Na2HfS3 (space group C2/c) was studied in r²SCANh, where its theoretical band-gap energy equals 3.12 eV.

rock salt calcium telluride (space group Fm-3m) was studied in HSE06, where its theoretical band-gap energy equals 2.33 eV. As measured, it has an optical gap of 4.1 eV.

Sb4Se3S3 (space group P21/m) was studied in G0W0 with spin-orbit coupling, where its theoretical band-gap energy equals 1.54 eV. Experiment gives Sb4Se3S3 (alloy, Pnma) a band gap of 1.33 eV (nanostructure, optical absorption).

La2ZrO5 (space group Pnma) was studied in r²SCAN, where its theoretical band-gap energy equals 4.58 eV.

Ca2Pd2O5 (space group Pmc21) was studied in r²SCAN, where its theoretical band-gap energy equals 0.96 eV.

Al2HfTe5 (space group C2/m) was studied in r²SCAN+rVV10, where its theoretical band-gap energy equals 0.00 eV.

Within HSE06, PbBi2MgO8 (space group P-42_1m) is found to have a theoretical band-gap energy of 0.68 eV.

SrRu2Si (space group Pmma) was studied in r²SCAN, where its theoretical band-gap energy equals 0.00 eV.

Fe3Al2 (space group I4_1/amd) was studied in revTPSS, where its theoretical band-gap energy equals 0.00 eV.

Within r²SCAN+U+rVV10, BiFe3O6 (space group Pc) is found to have a theoretical band-gap energy of 1.86 eV.

technetium mononitride (space group Pm-3m) was studied in r²SCAN, where its theoretical band-gap energy equals 0.00 eV.

Within rev-vdW-DF2, C5H4 (space group Cm) is found to have a theoretical band-gap energy of 0.71 eV.

Zr3O5Se (space group Pmmn) was studied in HSE06, where its theoretical band-gap energy equals 2.56 eV.

Cu2NbO4F (space group C2) was studied in r²SCAN, where its theoretical band-gap energy equals 1.42 eV.

Within r²SCAN+rVV10, RuSi2O7 (space group I4/m) is found to have a theoretical band-gap energy of 0.99 eV.

TiRuO4 (space group Cc) was studied in r²SCAN+U, where its theoretical band-gap energy equals 0.19 eV.